First-principles data

Q: What does SevenNet-l3i5 (machine-learned potential) give for Sn4P5 [C2/m] (remark: doubtful: it relaxed to a cell whose proportions differ from the given one's by over 8%)?
A: The atomic volume is 24 Å³/atom.

Q: What does HSE06 hybrid DFT give for tetragonal Ir8Li3MgGe4 [I4/mmm]?
A: The atomic volume is 13 Å³/atom.

Q: What does PET-MAD-S 1.6 (machine-learned potential) give for tetragonal MgIrLi2 [P4/mmm]?
A: The atomic volume is 15 Å³/atom.

Task: estimate the GGA-PBEsol result for Ti2ZnN MAX phase ((0001) biaxial strain, ε = +2%).
Answer: atomic volume 13 Å³/atom

Q: What does r2SCAN meta-GGA give for rhombohedral TaW2Mo3Co7 [R3m]?
A: The atomic volume is 13 Å³/atom.

Task: estimate the DFT-LDA result for rhombohedral Sc2SeTe2 [R-3m] ((0001) biaxial strain, ε = +2.4%).
Answer: atomic volume 26 Å³/atom

Task: estimate the SevenNet-l3i5 (machine-learned potential) result for rhombohedral Sc2MoS [R-3m].
Answer: atomic volume 18 Å³/atom

Task: estimate the r2SCAN meta-GGA result for monoclinic VNi2Ga [P2_1/m].
Answer: atomic volume 12 Å³/atom
When VNi2Ga (Fm-3m) is measured, the volume is 12.23 Å³/atom (diffraction).

Task: estimate the r2SCAN meta-GGA result for orthorhombic CsCoS2 [Immm] ((100) biaxial strain, ε = -1.5%).
Answer: atomic volume 29 Å³/atom

Task: estimate the rev-vdW-DF2 result for trigonal Ni2W2S3Se5 [P3m1].
Answer: atomic volume 19 Å³/atom

Q: What does MACE-MPA-0 (machine-learned potential) give for CrRhNi2 [F222]?
A: The atomic volume is 12 Å³/atom.

Q: What does HSE12 give for tetragonal MgSc2Fe [P4/mmm] ((001) biaxial strain, ε = -2%)?
A: The atomic volume is 19 Å³/atom.

Q: What does PET-MAD-S 1.6 (machine-learned potential) give for Sc4AuCu2Zn [R-3m]?
A: The atomic volume is 18 Å³/atom.

Task: estimate the HSE06 hybrid DFT result for Sr2HfZrF12 [C222].
Answer: atomic volume 14 Å³/atom

Q: What does rigid-ion Morse (force field) give for rutile germanium oxide [P4_2/mnm] (under uniaxial strain of +0.5% in the [100] direction)?
A: The atomic volume is 9 Å³/atom.
In the lab, unstrained GeO2 (P42/mnm) shows a volume of 9.26 Å³/atom (diffraction).

Task: estimate the GGA-PBEsol result for Hf3NbO8 [Cmmm] (-2% uniaxial strain along [001]).
Answer: atomic volume 11 Å³/atom

Q: What does r2SCAN meta-GGA give for L12 FePd3 (P = 7.5 GPa)?
A: The atomic volume is 14 Å³/atom.

Q: What does rVV10 give for carbon dioxide-III [Cmce] (P = 1 GPa)?
A: The atomic volume is 13 Å³/atom.
Experiment gives CO2 (Pa-3) at ambient pressure a volume of 14.82 Å³/atom (150 K, diffraction).

Task: estimate the GGA-PBEsol result for monoclinic Ga2Sc3N5 [C2/m] ((010) biaxial strain, ε = +2%).
Answer: atomic volume 11 Å³/atom

Task: estimate the vdW-DF2 result for cubic FeIr2Ge [Fm-3m].
Answer: atomic volume 15 Å³/atom

Task: estimate the HSE06+D3 result for TeO2 [P42/mbc].
Answer: atomic volume 16 Å³/atom
When TeO2 (P41212) is measured, the volume is 14.70 Å³/atom (diffraction).

Task: estimate the r2SCAN meta-GGA result for Ta5Nb [P-3m1] (+0.75% uniaxial strain along [0001]).
Answer: atomic volume 18 Å³/atom

Q: What does SevenNet-l3i5 (machine-learned potential) give for BaRu2Ge2 [Fddd] (at 3 GPa)?
A: The atomic volume is 21 Å³/atom.

Task: estimate the r2SCAN meta-GGA result for tetragonal Ag6SnSO8 [I4_1/amd] ((110) biaxial strain, ε = +1%).
Answer: atomic volume 15 Å³/atom

Q: What does GGA-PBEsol give for Zr2Ni12Si7 [P-3] (-2.4% biaxial strain in the (11-20) plane)?
A: The atomic volume is 12 Å³/atom.

Q: What does GGA-PBEsol give for SrRhO3 [Imma]?
A: The atomic volume is 12 Å³/atom.

Q: What does PET-MAD-S 1.6 (machine-learned potential) give for tetragonal Ru4AuGa5 [P4/mmm]?
A: The atomic volume is 14 Å³/atom.

Q: What does PET-OMat-S (machine-learned potential) give for trigonal Sn3Ge12Pb [P3m1] (under uniaxial strain of -1% in the [11-20] direction)?
A: The atomic volume is 27 Å³/atom.

Task: estimate the HSE06 hybrid DFT result for rhombohedral BiY2FeO6 [R3] (remark: not the ground state).
Answer: atomic volume 14 Å³/atom

Task: estimate the SevenNet-0 (machine-learned potential) result for orthorhombic Hf2TiSiO8 [Cmm2] ((001) biaxial strain, ε = -3%).
Answer: atomic volume 11 Å³/atom

Q: What does GGA-PBEsol give for ZnTl3AsSe4 [P1] (-0.5% biaxial strain in the (001) plane)?
A: The atomic volume is 28 Å³/atom.

Task: estimate the SevenNet-0 (machine-learned potential) result for YRu2Cd3 [P6/mmm] (at 20 GPa).
Answer: atomic volume 18 Å³/atom